[SOGGA] orthorhombic nickel monosilicide (Pnma), +0.75% uniaxial deformation along [010]: cell volume per atom = 12 A^3/atom [measured: unstrained NiSi (Pnma): volume = 12.09 Å³/atom (diffraction)]
[DFT (r2SCAN)] monoclinic ScMo5 (C2/m), -1.5% equibiaxial strain in (001): frequency of the lowest Γ-point optical mode (negative values denote imaginary frequencies) = 147.1 1/cm
[DFT (PBEsol)] rhombohedral TiFe3CoAu (R3m) (remark: doubtful): magnetization M = 1.1 μB per atom
[DFT (r2SCAN)] monoclinic NaLiSrBr4 (Cm): static εr = 6
[DFT (PBEsol)] hexagonal BaGa5 (P6/mmm): ρ0 × λ (∥ c) = 26.25 10⁻¹⁶ Ω m²
[DFT (PBEsol)] orthorhombic Ca2Ga2O5 (Fmmm): elastic-constant Debye temperature TD = 516.4 K
[DFT (r2SCAN)] tetragonal AgGa4AlSe8 (P-42m) (remark: without LO-TO splitting): highest Γ-point phonon frequency = 362 1/cm
[rigid-ion Morse (force field)] Ruddlesden-Popper barium orthostannate, +1% uniaxial deformation along [001]: cell volume per atom = 16 A^3/atom [measured: unstrained Ba2SnO4 (I4/mmm): volume = 16.17 Å³/atom (diffraction)]
[HISS] tetragonal IrIn6 (P4/mmm): calculated VBM–CBM gap = 0.0 eV
[PET-MAD-S 1.6 (machine-learned potential)] W3SiGe5 (C2), +5.4% shear strain between [001] and [010]: strain energy Es = 17.19 meV atom⁻¹, σ_shear = 6.951 GPa
[r2SCAN+D3(BJ)] orthorhombic ScLuTe3 (Cmc21) (remark: without LO-TO splitting): highest Γ-point phonon frequency = 237 1/cm
[r2SCAN+rVV10] trigonal NbSn3S7Se (P3m1): calculated density = 4.615 g/cm³, average nearest-neighbor distance = 2.559 Å, lattice constant a = 3.616 Å, unit-cell edge length c = 23.90 Å, mean Nb-site bond distance (CN = 6) = 2.526 Å
[hybrid DFT (HSE06)] Nb2BAs (P63/mmc): cell volume per atom = 15 A^3/atom
[DFT (PBEsol)] La4PtIn3 (Pmm2) (remark: without LO-TO splitting): highest Γ-point phonon frequency = 153 1/cm
[PBEsol+DMFT] WMoPt2 (P4/mmm), on the lattice of WMoRh2: calculated VBM–CBM gap = 0.0 eV
[GFN1-xTB (tight binding)] orthorhombic ordered Si0.5Ge0.5 (Pmma), at 1 GPa: cell volume per atom = 23 A^3/atom